Simulation summary

hexagonal ZrSi (space group P63/mmc) ((0001) biaxial strain, ε = -0.8%) was studied in DFT-LDA, where its atomic volume equals 19 Å3/atom. When unstrained ZrSi (Cmcm) is measured, the volume is 17.49 Å³/atom (diffraction). CsCl-type RbCl was studied in HSE06 hybrid DFT, where its calculated electronic band gap equals 6.1 eV. In experiments on RbCl (NaCl type, Fm-3m), the band gap is 8.2 eV. rhombohedral Ga2Se2Te (space group R-3m) was studied in PBE+D3(BJ), where its atomic volume equals 23 Å3/atom. In the lab, Ga2Se2Te (I41md) shows a volume of 28.26 Å³/atom (diffraction). Within DFT (PBEsol), RbAu3Se2 (space group P-3m1) (remark: doubtful) is found to have a unit-cell edge length c of 5.337 Å. Experiment gives RbAu3Se2 (P-3m1) c = 5.224 Å (single crystal, single-crystal diffraction). Within DFT (PBE), In3Au5O4 (space group C2/m) (remark: doubtful) is found to have a cell parameter a of 13.08 Å and a cell parameter along the b axis of 6.380 Å. trigonal InAl2Bi3 (space group P3m1) was studied in r2SCAN meta-GGA, where its polycrystalline shear modulus in the Voigt-Reuss-Hill approximation equals 21.47 GPa, its modulus of elasticity (Hill average) equals 54.85 GPa, its elastic stiffness coefficient c11 equals 72.39 GPa, its elastic stiffness coefficient c12 equals 26.53 GPa, its elastic stiffness coefficient c13 equals 22.77 GPa and its elastic stiffness coefficient c33 equals 80.92 GPa. Within PET-MAD-S 1.6+D3(BJ) (machine-learned potential), LiHgP (space group F-43m) (+1% biaxial strain in the (111) plane) (remark: without LO-TO splitting) is found to have a highest-frequency Γ mode without LO–TO splitting of 267 cm⁻¹. cubic CaSO4 (space group F-43m) was studied in PBE+D3(BJ), where its atomic volume equals 26 Å3/atom. Experimentally, CaSO4 (Cmcm) has a volume of 12.71 Å³/atom (diffraction). orthorhombic BaZnOS (space group Cmcm) ((100) biaxial strain, ε = +2.4%) was studied in PBE0@PBE, where its calculated minimum direct energy gap equals 4.453 eV. monoclinic ordered Si0.25Ge0.75O2 (space group C2) ((010) biaxial strain, ε = -0.8%) was studied in GLLB-SC, where its directionally averaged hole effective mass (harmonic mean) equals 3.403 m_0. Within DFT (PBE), AlGaN2 (space group P3m1) (-1.5% uniaxial strain along [1-100], other dimensions held) (remark: without LO-TO splitting) is found to have a highest-frequency Γ mode without LO–TO splitting of 695 cm⁻¹. Within DFT (PBEsol), B2 ScCd (space group Pm-3m) is found to have an electronic density of states near the Fermi level (within about 0.2 eV) of 1.054 states/eV per atom and a mean magnitude of the group velocity on the Fermi surface of 3.351 10⁵ m/s.